Simulation summary

Q: What does r²SCAN give for rhombohedral B₂Ba₃O₉W [R3m, rhombohedral]?
A: The compression modulus is 83 GPa.

Q: What does r²SCAN give for cubic AlRu₂Zr [Fm3̄m, cubic]?
A: The magnetic moment per atom is 0.00 μB per atom.

Task: estimate the HSE06 result for cubic LuNbO₆Ra₂ [Fm3̄m, cubic].
Answer: calculated VBM–CBM gap 4.52 eV

Task: estimate the HSE06 result for Ba3ZrO5 [Cm].
Answer: magnetic moment per atom 0.00 μB per atom

Task: estimate the GGA-PBE result for tetragonal AlLaOPt [P4/nmm, tetragonal].
Answer: magnetic moment per atom 0.00 μB per atom

Q: What does r²SCAN give for monoclinic IrNb₂Os₄Ta [Pm, monoclinic]?
A: The magnetic moment per atom is 0.00 μB per atom.

Q: What does r2SCAN+D4 give for monoclinic SiH₃F₃·H₂O [P2₁, monoclinic]?
A: The volume per atom is 10.3 Å3/atom.

Task: estimate the r²SCAN result for C15 HfW2 [Fd-3m].
Answer: volume per atom 18.2 Å3/atom
As measured, it has a volume of 18.16 Å³/atom (diffraction).

Q: What does r²SCAN give for Mn2FeS3 [P6322]?
A: The largest local moment is 4.21 μB, the net magnetization is 0.00 T and the min(E_non-FM) − E_FM is -191 meV per magnetic atom.

Q: What does PBEsol, harmonic give for tetragonal Cu₅Ga₁₂Gd₂ [I4/mmm, tetragonal]?
A: The lowest Γ-point optical phonon frequency (PBEsol, negative if imaginary) is 28 cm-1, the highest Γ-point phonon frequency without LO-TO splitting (PBEsol) is 274 cm-1, the min ω_ph(q) over cell-doubling q (PBEsol, < 0 if imaginary) is 15 cm-1, the PBEsol frequency of the most unstable phonon mode (negative, or 0 if no mode is unstable) is 0 cm-1, the ω_max (PBEsol phonons) is 282 cm-1 and the PBEsol mean phonon frequency ⟨ω⟩ is 145 cm-1.

Q: What does HSE06 give for monoclinic GeNb₂Te₄ [P2₁/c, monoclinic]?
A: The calculated E_g^dir is 0.51 eV.

Q: What does an independent-particle absorption spectrum (r2SCAN+rVV10, shifted to HSE06's gap) give for tetragonal FH₂Lu₃O₃ [P4₂mc, tetragonal] (gap: HSE06, wavelength: 589, thickness: 500)?
A: The calculated absorption onset relative to the band gap is 0.60 eV, the variation of the optical absorption onset with polarisation is 0.01 eV, the α(589 nm) is 0.00 per μm, the maximum theoretical power conversion efficiency (PCE) of a solar absorber layer 500 nm thick is 0.0 %, the refractive index at 589 nm is 2.03 and the Δn(589 nm) is 0.013.

Q: What does r2SCAN+rVV10 give for triclinic B₂Cl₉Tl₃ [P1̄, triclinic]?
A: The formation energy from the elements is -1.17 eV/atom.

Task: estimate the r2SCAN+rVV10 result for tetragonal As₄Cs₂Ga₂Ti [P4₂/mcm, tetragonal].
Answer: magnetic moment per atom 0.00 μB per atom

Task: estimate the r²SCAN result for tetragonal Au₂Mn₆Pd [I4/mmm, tetragonal].
Answer: calculated VBM–CBM gap 0.00 eV

Task: estimate the r2SCAN+rVV10 result for tetragonal BK₃P₂ [I4/mmm, tetragonal].
Answer: mass density 1.98 g/cm³ and cohesive energy 3.13 eV/atom
Experimentally, BK3P2 (monoclinic) has a density of 1.802 g/cm³ (single crystal, X-ray density).

Q: What does r²SCAN give for tetragonal CrO₃Sr [P4/mmm, tetragonal]?
A: The magnetic moment per atom is 0.00 μB per atom.

Task: estimate the r2SCAN+U (U by linear response) result for trigonal CoF₆Mn₂ [P3̄1m, trigonal] (element: Mn).
Answer: energy gap E_g in r2SCAN+U (Hubbard parameter computed with the same functional, without V) 4.19 eV

Q: What does r²SCAN give for tetragonal As₂Be₂KNi₄ [P4/mmm, tetragonal]?
A: The volume per atom is 14.7 Å3/atom.

Q: What does r²SCAN give for TlTaF6 [R-3m]?
A: The volume per atom is 16.9 Å3/atom.

Q: What does r2SCAN+U give for orthorhombic Ba₂MnO₅Sc [Pbam, orthorhombic]?
A: The magnetic moment per atom is 0.00 μB per atom.

Task: estimate the r²SCAN result for orthorhombic AsKS₂ [P2₁2₁2₁, orthorhombic].
Answer: mass density 2.60 g/cm³, ΔE vs. competing phases 47 meV atom⁻¹ and cohesive energy 3.13 eV/atom

Q: What does r²SCAN give for monoclinic ClCuHgS [P2/m, monoclinic]?
A: The formation energy from the elements is -0.50 eV/atom.

Task: estimate the r²SCAN result for tetragonal Li₂O₄PbSr [I4̄2m, tetragonal].
Answer: volume per atom 13.2 Å3/atom